Calculated properties

SrVZnF6 [P312], neutral Cu interstitial, 27-atom cell
functional: HSE06
calculated widest gap near the Fermi level: 1.901 eV
net spin moment of the cell: 8 μB
largest spin moment on one atom: 2.381 μB

wurtzite ZnS [P63mc], Te substituting for S, 12.5% Te
functional: GW (G₀W₀@r2SCAN)
calculated widest gap near the Fermi level: 2.861 eV
calculated gap between filled and empty levels: 2.861 eV
expt.: undoped ZnS (2H, P63mc): band gap 3.91 eV (2 K, gap at Gamma)

ilmenite-type MgGeO3 [R-3], Co substituting for Mg, 1 in 8
functional: HSE06
calculated widest gap near the Fermi level: 4.640 eV
calculated gap between filled and empty levels: 4.640 eV
net spin moment of the cell: 3 μB
largest spin moment on one atom: 2.667 μB
expt.: undoped MgGeO3 (Pbca): optical gap 5.68 eV (polycrystal, 295 K, diffuse reflectance)

monoclinic Pb$_2$SrTe$_3$ [C2/m], In$_\text{Pb}$, 1/10 substitution
functional: optB88-vdW
calculated widest gap near the Fermi level: 0.817 eV
calculated gap between filled and empty levels: 0.000 eV

K3ScCl6 [R-3], Ti substituting for Sc, 1 in 4
functional: r2SCANh
remark: doubtful
calculated widest gap near the Fermi level: 2.297 eV

monoclinic N$_2$NiS$_2$ [C2/m]
functional: HSE06+D3(BJ)
calculated widest gap near the Fermi level: 0.979 eV
calculated gap between filled and empty levels: 0.979 eV

α-CuGaO$_2$
functional: HSE06
calculated widest gap near the Fermi level: 2.429 eV
calculated gap between filled and empty levels: 2.429 eV
expt.: band gap 2.55 eV (powder, optical absorption)

TaNO [I41md]
functional: GW (G₀W₀@r2SCAN)
calculated widest gap near the Fermi level: 2.448 eV
calculated gap between filled and empty levels: 2.448 eV
expt.: TaNO (P21/c): band gap 2.5 eV (approximate value)

hexagonal InLaO$_3$ [P6$_3$/mmc]
functional: evGW@r2SCAN
calculated widest gap near the Fermi level: 4.065 eV
calculated gap between filled and empty levels: 4.065 eV

tetragonal Ba$_3$CaSe$_4$ [P4/mmm], neutral V$_\text{Ba}$ (site 1 of 2), 32-atom supercell
functional: HSE06
remark: doubtful: the moment doesn't fit the electron count, so bands are partly filled on this k-mesh
calculated widest gap near the Fermi level: 2.728 eV
calculated gap between filled and empty levels: 0.000 eV
net spin moment of the cell: 0.757 μB
largest spin moment on one atom: 0.155 μB

chalcopyrite AgAlS$_2$, Sn$_\text{S}$, 5% Sn substitution
functional: HSE06
calculated widest gap near the Fermi level: 0.877 eV
calculated gap between filled and empty levels: 0.830 eV
expt.: undoped AgAlS2 (I-42d): band gap 3.13 eV (single crystal, room-temperature gap)

monoclinic As$_6$Ga$_5$In$_3$P$_2$ [C2]
functional: CAM-B3LYP
calculated widest gap near the Fermi level: 3.240 eV
calculated gap between filled and empty levels: 3.240 eV

tetragonal Bi$_2$O$_2$Se [I4/mmm], Ru$_\text{Bi}$, 1/18 substitution
functional: r2SCANh
remark: doubtful: the run may have ended in a false, metastable or unconverged electronic or spin state
calculated widest gap near the Fermi level: 0.652 eV
calculated gap between filled and empty levels: 0.000 eV
net spin moment of the cell: 1 μB
largest spin moment on one atom: 1.133 μB

WMoS3Se, In substituting for W in a sheet, 1 in 6
functional: r2SCAN
remark: doubtful: the moment doesn't fit the electron count, so bands are partly filled on this k-mesh
calculated widest gap near the Fermi level: 0.272 eV
calculated gap between filled and empty levels: 0.000 eV

cubic FeIK$_2$O$_6$ [Fm$\bar{3}$m], neutral V$_\text{Fe}$, 40-atom supercell
functional: r2SCANh
remark: not the ground state; doubtful
calculated widest gap near the Fermi level: 1.107 eV

rhombohedral CMgN$_2$ [R$\bar{3}$m], Ni$_\text{Mg}$, 1/16 substitution
functional: HISS
calculated widest gap near the Fermi level: 5.062 eV
calculated gap between filled and empty levels: 5.062 eV
net spin moment of the cell: 2 μB
largest spin moment on one atom: 1.733 μB